Compound  Symmetry  Case  Functional  Remark  Result  observed
LuTaN₂  P6₃/mmc  -  DFT-PBEsol  -  bulk modulus 278 GPa  -
LaPdPtGe₂  C2  -  DFT-PBEsol  -  E_f -0.90 eV atom⁻¹  -
C13H10N4O5  C2  -  HSE06+D3(BJ)  -  calculated minimum direct band gap 2.967 eV  -
Pd₅NiSi₆  C2/m  -  DFT-r2SCAN  doubtful: it includes the strain energy of another functional's geometry  E_f -0.16 eV atom⁻¹  -
η-AuSn₄  Ccce  shear strain of +1.8% between the [001] and [100] directions  DFT (LDA)  -  N(E) within ~0.2 eV of EF 0.430 states/eV per atom; strain energy 1.112 meV per atom; τ_shear 0.786 GPa  -
CTi₂  P3̄m1  fixed CV₂ cell  DFT-r2SCAN  -  elastic stiffness c13 167.9 GPa; elastic stiffness c33 450.9 GPa; elastic stiffness c44 62.47 GPa; Poisson's ratio (Voigt–Reuss–Hill average) 0.340; longitudinal sound speed in the polycrystalline material 8.791 km/s; transverse elastic wave velocity in the polycrystal 4.329 km/s  -
trirutile ZnTa₂O₆  -  -  MACE-MPA-0 (machine-learned potential)  -  E_f -2.71 eV atom⁻¹  -
Pb₂Mg₃SnS₆  P3m1  -  PET-OMat-S (machine-learned potential)  without LO-TO splitting  highest-frequency Γ mode without LO–TO splitting 327 cm⁻¹  -
ZrAl3-type Pd₃In  -  (001) in-plane biaxial strain of -1%  PET-OMat-S (machine-learned potential)  -  strain energy 1.190 meV per atom; mean in-plane stress σ∥ (positive = tensile) -1.149 GPa  -
CrHf2NbN4  I-4m2  -  DFT-PBEsol  -  E_f -1.43 eV atom⁻¹  -
MgSc₂Fe  P4/mmm  (001) in-plane biaxial strain of -2%  DFT-r2SCAN  -  strain energy 7.655 meV per atom; mean in-plane stress σ∥ (positive = tensile) -3.080 GPa  -
LaPdSi₂  Cmcm  (001) in-plane biaxial strain of +0.75%  r²SCAN+SOC  -  calculated energy gap 0.00 eV  -
CrRh2Te4  C2/m  -2% biaxial strain in the (100) plane  DFT-PBEsol  -  maximum distance from Rh to its first-shell neighbors 2.836 Å; relative change in the (100) interplanar spacing 2.041 %  -
CuAsSe₄  C2/m  -  DFT-PBEsol  -  unit-cell edge length a 11.53 Å; lattice constant b 3.757 Å; c 6.441 Å; theoretical density 6.501 g/cm3; mean distance to the closest neighbouring atom 2.530 Å; conventional unit cell angle β 123.7 degrees  -
CoPd2PtTe6  R-3  at 1 GPa  DFT-PBEsol  -  N(E) within ~0.2 eV of EF 0.475 states/eV per atom  -
ordered Ta₀.₅Nb₀.₅Mo₆  R3̄  (0001) in-plane biaxial strain of +0.75%  DFT-r2SCAN  -  mean atomic volume 16.0 Å3/atom  -
NaLiMnS2  Cm  -  evGW@r²SCAN  -  calculated energy gap 5.08 eV  -
Li₃MgRh₄Zn₄  Cm  -  DFT-PBEsol  -  N(E) within ~0.4 eV of EF 0.499 states/eV per atom; isotropic shear modulus μ (Hill approximation) 40.31 GPa; polycrystalline Young's modulus (Hill) 108.1 GPa; Poisson's ratio (Voigt–Reuss–Hill average) 0.340; longitudinal sound speed in the polycrystalline material 4.713 km/s; transverse elastic wave velocity in the polycrystal 2.318 km/s  -
K₅PdAgO₂  P4/mmm  ε = +2% along [001], all other strain components zero  M06-2X  doubtful  calculated energy gap 2.93 eV  -
Fe₂Pt₅Ni₃  C2/m  +2% uniaxial strain parallel to [010]  DFT-PBEsol  -  magnetic moment per atom 0.95 μB per atom  -
HfTiSiGe  P21/m  +2.4% biaxial strain in the (001) plane  DFT-r2SCAN  -  N(E) within ~0.2 eV of EF 0.371 states/eV per atom; strain energy 14.41 meV per atom; mean in-plane stress σ∥ (positive = tensile) 5.719 GPa  -
Mg3Zn3S2Se4  P3m1  at 4 GPa  DFT-r2SCAN  -  calculated energy gap 2.62 eV  -
hexagonal Al₄SiC₄  -  -2% uniaxial strain parallel to [0001]  DFT-HSE06  -  mean atomic volume 11.0 Å3/atom  unstrained Al4SiC4 (P63mc): volume 11.20 Å³/atom (298 K, diffraction)
L12 CoNi₃  -  -  DFT-PBEsol  doubtful: the cell is unstable against strain in DFT  isotropic shear modulus μ (Hill approximation) 115.5 GPa; polycrystalline Young's modulus (Hill) 298.1 GPa; elastic stiffness c11 329.8 GPa; elastic stiffness c12 190.2 GPa; elastic stiffness c44 161.9 GPa; Poisson's ratio (Voigt–Reuss–Hill average) 0.290  -